Within PET-OMat-S (machine-learned potential), GeSi$_{2}$O$_{6}$ (No. 5) (+1.2% strain applied along the [100] axis) is found to have an atomic volume of 14 Å³/atom.
MnB$_{2}$ (No. 191) (biaxially strained by +0.8% in the (0001) plane) was studied in PBEsol, where its atomic volume equals 8 Å³/atom. Experiment gives unstrained MnB2 (P6/mmm) a volume of 7.92 Å³/atom (diffraction).